r²SCAN run on Ag₂Cl₆LiSc (space group Fm3̄m), P = 1.5 GPa finished: atomic volume = 22 Å³/atom
PET-MAD-S 1.6 (machine-learned potential) run on C₂MgNa₂O₆ (space group R3̄), P = 7.5 GPa finished: atomic volume = 10 Å³/atom; vs experiment: C2MgNa2O6 (R-3) at ambient pressure: volume = 10.54 Å³/atom (diffraction)